GGA-PBEsol predicts that tetragonal Pb3HfSn2O9 (P4/mmm) has a crystallographic density Dx of 9.585 g cm⁻³, a mean distance to the closest neighbouring atom of 2.206 angstrom, an a of 4.095 angstrom, a c of 12.21 angstrom and a mean Pb-site bond distance (CN = 12) of 2.889 angstrom.

GGA-PBE gives hexagonal PbGe (P63mc) (at p = 4.5 GPa) an atomic volume of 30.0 Å^3/atom.

Measurements on unstrained KZnP (P63/mmc) find a = 4.09, c = 10.14 Å (diffraction). GGA-PBE predicts that hexagonal KZnP (P63/mmc) ((0001) plane strained biaxially by +2%) has an a of 4.176 angstrom, a c of 10.15 angstrom, a crystallographic density Dx of 2.935 g cm⁻³, a mean distance to the closest neighbouring atom of 2.774 angstrom, a minimum distance from K to its nearest neighbors of 3.500 angstrom and a maximum distance from K to its first-shell neighbors of 3.500 angstrom.

WC gives rhombohedral CoNiSi2As2 (R3m) (sheared by +3.6% between the [1-100] and [11-20] axes) a density of states within about 0.2 eV of the Fermi energy of 0.451 states/eV per atom.

PBE+U predicts that tetragonal Gd2GeMoO8 (I-4) has an a of 5.189 angstrom and a c of 11.32 angstrom.

r²SCAN gives BaPb3 (R-3m) (-2.25% biaxial strain in the (0001) plane) an out-of-plane strain normal to (0001) of 1.306 %.

In experiments on PbCl2 (Pnma), the volume is 25.91 Å³/atom (diffraction). PET-MAD-S 1.6 (machine-learned potential) gives tetragonal PbCl2 (P42/mnm) an atomic volume of 33.7 Å^3/atom.

PW91 predicts that tetragonal TiWRu2 (P4/mmm) ((001) plane strained biaxially by -3%) has a density of states within about 0.2 eV of the Fermi energy of 0.674 states/eV per atom and an average Fermi velocity of 5.062 10⁵ m/s.

rev-vdW-DF2 gives trigonal Sn2PtS4Se2 (P-3m1) a conduction-band effective mass of 0.33 mₑ.

SCAN predicts that rhombohedral Zr4NbN5 (R-3m) has a density of states within about 0.2 eV of the Fermi energy of 0.366 states/eV per atom.

r²SCAN gives γ-TiH (P42/mmc) ((001) plane strained biaxially by +3%) a theoretical Eg of 0.00 eV.

GGA-PBE gives trigonal SnSi2Ge3 (P3m1) ((11-20) plane strained biaxially by -2.4%) an atomic volume of 23.7 Å^3/atom.